When Ba3Sr3S2Se4 (Cm) is calculated with PBEsol (remark: doubtful), the mean electron effective mass is 0.40 m_e.
We ran PBE0 on K3Ca2F7 (I4/mmm) and found that its computed band gap is 8.9 eV.
When Ba2CuAu (R3m) is calculated with HSE06 (remark: without LO-TO splitting), the highest zone-center phonon frequency is 126 cm-1.
We ran HISS on NaYSSe (R3m) and found that its volume is 24 Å³/atom.
We ran LDA on W2Mo2Si7Ge (I4mm) and found that its density of states within about 0.4 eV of the Fermi level is 0.144 states/eV per atom.
When Nb6C2N (P312) is calculated with PBEsol+DMFT, the largest lasting moment of a d shell in the paramagnet is 0.082 μB, the largest instantaneous moment of a d shell is 1.688 μB and the mass enhancement of the quasiparticles is 1.089.
We ran PBEsol on WCu5 (Cmmm) and found that its lowest optical phonon at the zone centre (negative if imaginary) is 122.1 cm⁻¹.
When LiFeCl6 (P-1) is calculated with r2SCAN, the volume is 21 Å³/atom.
We ran PET-OMAD-S (machine-learned potential) on Sc2TiGeO7 (Cm) and found that its shear modulus (Hill average) is 49.32 GPa, its Young's modulus (Hill average) is 132.4 GPa, its highest zone-centre vibration of the computed cell is 931.7 cm⁻¹, its Poisson's ratio (Hill average) is 0.343, its longitudinal speed of sound in a polycrystal is 7.330 km/s and its transverse speed of sound in a polycrystal is 3.587 km/s.
We ran GW (G0W0@r2SCAN) on CsSbTe2 (R-3m) and found that its computed smallest direct gap is 1.772 eV.
We ran HSE06 on AuIn2 (Fm-3m) (ε = +1.5% along [110], all other strain components zero) (remark: without LO-TO splitting) and found that its highest zone-center phonon frequency is 115 cm-1.
We ran PBEsol on Cs3RbSe2 (P-4m2) (under 0.5 GPa) and found that its computed smallest direct gap is 1.866 eV.
We ran rVV10 on NbW3S2Se6 (P3m1) and found that its elastic constant C33 is 58.18 GPa, its elastic constant C44 is 12.21 GPa and its Poisson's ratio (Hill average) is 0.254.
When MoRu3Si2 (P4/mmm) is calculated with HSE06, the density of states within about 0.2 eV of the Fermi level is 0.273 states/eV per atom.
When rutile HfO2 (+1% equibiaxial strain in (001)) is calculated with r2SCAN, the lowest optical phonon at the zone centre (negative if imaginary) is 100.0 cm⁻¹, the mean lattice thermal conductivity at 300 K is 25.82 W/(m K), the lattice thermal conductivity across the c axis at 300 K is 21.42 W/(m K), the lattice thermal conductivity along the c axis at 300 K is 34.62 W/(m K) and the mean lattice thermal conductivity at 300 K with a single isotope of each element is 25.98 W/(m K). As measured, unstrained HfO2 (phase not stated) has a thermal conductivity of 1.73 W/(m K) (ceramic, density 9.0 g/cm3), a thermal conductivity of 1.1 W/(m K) (298 K) and a thermal conductivity of 1.14 W/(m K) (298 to 698 K).
We ran HSE06 on NiO (R-3m) (uniaxially strained by -1.5% along [11-20]) and found that its volume is 9 Å³/atom. In the lab, unstrained NiO (Fm-3m) shows a volume of 9.11 Å³/atom (diffraction).